[GGA-PBEsol] ZrNiAl [P-62m], -4.5% biaxial strain in the (0001) plane, other dimensions held: near-Fermi-level density of states (DOS, window half-width ≈ 0.2 eV) = 0.571 states/eV per atom, average in-plane stress (tensile positive) = -16.78 GPa
[GGA-PBE] BP [P6̄m2]: near-Fermi-level density of states (DOS, window half-width ≈ 0.2 eV) = 0.304 states/eV per atom, mean Fermi speed = 15.00 10⁵ m/s, energy difference ΔE with respect to the wurtzite phase = 1289 meV atom⁻¹
[GGA-PBEsol] Ba₂FeO₆W double perovskite [Fm3̄m], under biaxial strain of +2% in the (001) plane: near-Fermi-level density of states (DOS, window half-width ≈ 0.2 eV) = 0.256 states/eV per atom, electron spin polarization in an energy window around EF = -100 %, maximum local spin moment = 3.646 μB, strain energy = 6.082 meV atom⁻¹, average in-plane stress (tensile positive) = 3.730 GPa; vs measured: unstrained Ba2FeO6W (I4/m): ordered moment = 3.49 μB (for Fe, 10 K, neutron powder diffraction)
[SCAN] BaTiS3 [Pm-3m]: near-Fermi-level density of states (DOS, window half-width ≈ 0.2 eV) = 0.155 states/eV per atom, relative total energy (Amm2 phase taken as zero) = 8.09 meV atom⁻¹
[PW91] MoVZn₆ [P4/mmm], under biaxial strain of +0.8% in the (100) plane: near-Fermi-level density of states (DOS, window half-width ≈ 0.2 eV) = 0.313 states/eV per atom
[RPBE] ordered EuCd₀.₅Zn₀.₅ [P4/mmm], 1 GPa (remark: doubtful): near-Fermi-level density of states (DOS, window half-width ≈ 0.2 eV) = 0.591 states/eV per atom, mean Fermi speed = 5.275 10⁵ m/s, electron spin polarization in an energy window around EF = -1.25 %
[PW91] NiAs-type PdSb: near-Fermi-level density of states (DOS, window half-width ≈ 0.2 eV) = 0.458 states/eV per atom, mean Fermi speed = 7.675 10⁵ m/s
[GGA-PBEsol] N₃Nb₂Ta [Cm], +1.5% uniaxial deformation along [010], cell otherwise fixed: near-Fermi-level density of states (DOS, window half-width ≈ 0.2 eV) = 0.089 states/eV per atom, strain energy = 4.150 meV atom⁻¹, uniaxial stress σ (positive in tension) = 8.703 GPa
[PBE+D3(BJ)] Bi₂GeI₂ [R3̄m], under biaxial strain of +1.2% in the (0001) plane (remark: doubtful): near-Fermi-level density of states (DOS, window half-width ≈ 0.2 eV) = 0.038 states/eV per atom
[GGA-PBEsol] bcc Fe [Im-3m]: near-Fermi-level density of states (DOS, window half-width ≈ 0.2 eV) = 0.967 states/eV per atom, mean Fermi speed = 3.987 10⁵ m/s, electron spin polarization in an energy window around EF = 47.15 %, maximum local spin moment = 2.205 μB; vs measured: ordered moment = 2.18 μB (for Fe, spin moment, 3d plus 4s, neutron diffraction)
[GGA-PBE] Mo₄TaTi [P2/m], under biaxial strain of +0.75% in the (001) plane: near-Fermi-level density of states (DOS, window half-width ≈ 0.2 eV) = 0.802 states/eV per atom, strain energy = 1.616 meV atom⁻¹, average in-plane stress (tensile positive) = 2.327 GPa
[LDA (VWN)] CoFe₂Ni [P2/m]: near-Fermi-level density of states (DOS, window half-width ≈ 0.2 eV) = 1.091 states/eV per atom, mean Fermi speed = 2.501 10⁵ m/s, electron spin polarization in an energy window around EF = -55.54 %, maximum local spin moment = 2.469 μB